First-principles data

With DSH, we obtain for the potassium zinc phosphide KZnP [P6̄m2] a calculated band gap of 1.7 eV.
Calculations on the titanium vanadium silicide TiVSi₂ [P2/m] with WC yield a mean density of states in a window of roughly ±0.2 eV centred on E_F of 0.727 states/eV per atom and a Fermi-surface average of v_F of 3.372 10⁵ m/s.
Experimentally, BaIn2O4 (monoclinic, P21/c) has a band gap of 2.8 eV (powder, diffuse reflectance). Calculations on the barium indium oxide BaIn₂O₄ [P6₃22] with HSE yield a calculated direct gap E_g,dir of 2.872 eV.
With GGA-PBEsol, we obtain for CuGaSSe [I2₁2₁2₁] an E_form of -0.5 eV atom⁻¹.
Calculations on K₂Ti₂F₄Br₃Cl [I4mm] with GGA-PBEsol yield a cell volume per atom of 22 Å^3/atom.
Experimentally, unstrained SnS (Pnma) has a density of 5.08 g/cm³ (288 to 298 K). Calculations on the tin sulfide SnS [Cmc2₁] (biaxially strained by -1.5% in the (001) plane) with r²SCAN+rVV10 yield a length of lattice vector a of 3.921 angstrom, a lattice constant b of 11.30 angstrom, a lattice parameter c of 4.407 angstrom, a D_calc of 5.128 g cm⁻³, a nearest-neighbor distance averaged over all atoms of 2.607 angstrom and a min. S–1NN distance of 2.607 angstrom.
Calculations on the lanthanum yttrium hydride LaYH₄ [P4/mmm] (SL with (m, n) = (1, 1)) with HSE yield an E_form of -0.8 eV atom⁻¹.
Calculations on the zinc tantalum niobium nitride Zn₄TaNbN₆ [Cm] with AM05 yield a cell volume per atom of 12 Å^3/atom.
With PET-OMat-S (machine-learned potential), we obtain for Ni2CuPb [I4/mmm] (remark: without LO-TO splitting) a highest Γ-point phonon frequency of 206 cm-1.
With GGA-PBEsol, we obtain for Li3NbO4 [I4/mmm] (+1.5% biaxial strain in the (110) plane) a frequency of the lowest Γ-point optical mode (negative values denote imaginary frequencies) of -162.9 cm-1.
Calculations on LaYCN₂O₂ [P3m1] with GGA-PBEsol yield a stiffness matrix element C33 of 205.6 GPa, a stiffness matrix element C44 of 11.03 GPa, an isotropic Poisson ratio (VRH) of 0.398, an isotropic aggregate V_P of 5.624 km s⁻¹, an isotropic aggregate V_S of 2.317 km s⁻¹ and a Θ_D (elastic) of 316.9 K.
Calculations on InAl₂NP₂ [Imm2] with r²SCAN yield an average electron effective mass of 0.19 mₑ.
Calculations on CoNi₃Cu₂ intermetallic [P3m1] with EAM (force field) yield a stiffness matrix element C44 of 61.92 GPa, an isotropic Poisson ratio (VRH) of 0.293, an isotropic aggregate V_P of 5.267 km s⁻¹, an isotropic aggregate V_S of 2.850 km s⁻¹ and a Θ_D (elastic) of 422.7 K.
With GGA-PBEsol, we obtain for the rubidium potassium palladium chloride RbKPdCl₄ [Pmmm] an E_form of -1.4 eV atom⁻¹.
With PET-OMAD-S (machine-learned potential), we obtain for LaAuAl₆ intermetallic [P4/mmm] a compression modulus of 77 GPa.
Calculations on the sodium magnesium zirconium telluride Na₂MgZrTe₄ [P2/m] with PET-OMAD-S (machine-learned potential) yield an E_form of -0.9 eV atom⁻¹.
With GGA-PBEsol, we obtain for Ba₂Mn₂FeCoP₄ [C222] a cell volume per atom of 17 Å^3/atom.
Calculations on the sodium scandium oxide NaScO₂ [P6₃/mmc] with GGA-PBEsol yield a frequency of the lowest Γ-point optical mode (negative values denote imaginary frequencies) of 68.79 cm-1, an average κ_L at 300 K of 11.03 W/m·K, an in-plane (⊥ c) lattice thermal conductivity at 300 K of 13.58 W/m·K, a lattice contribution to the c-axis thermal conductivity at 300 K of 5.912 W/m·K and a direction-averaged lattice contribution to the thermal conductivity at 300 K with every element isotopically pure of 11.03 W/m·K.
Calculations on Cd₂HgS₂Te [P3m1] with r²SCAN yield a frequency of the lowest Γ-point optical mode (negative values denote imaginary frequencies) of 19.87 cm-1.
Calculations on ZrRh₂Cu intermetallic [P4/mmm] with GGA-PBEsol yield a compression modulus of 207 GPa.
Calculations on the rubidium lithium iridium bromide Rb₂LiIrBr₆ [P3̄m1] with PET-OMat-S (machine-learned potential) yield a cell volume per atom of 33 Å^3/atom.
With rVV10, we obtain for the tungsten vanadium telluride WVTe₄ [P6̄m2] a Hill-averaged shear modulus G_H of 23.41 GPa, an E_Hill of 58.00 GPa, a stiffness matrix element C11 of 104.3 GPa, a stiffness matrix element C12 of 29.71 GPa, a stiffness matrix element C13 of 14.10 GPa and a stiffness matrix element C33 of 43.83 GPa.
With r²SCAN+SOC, we obtain for the zirconium tantalum niobium germanide Zr₂TaNbGe₂ [Immm] a cell volume per atom of 19 Å^3/atom.
With SevenNet-0 (machine-learned potential), we obtain for Zn₃CdO₂SeS [P1] a compression modulus of 73 GPa.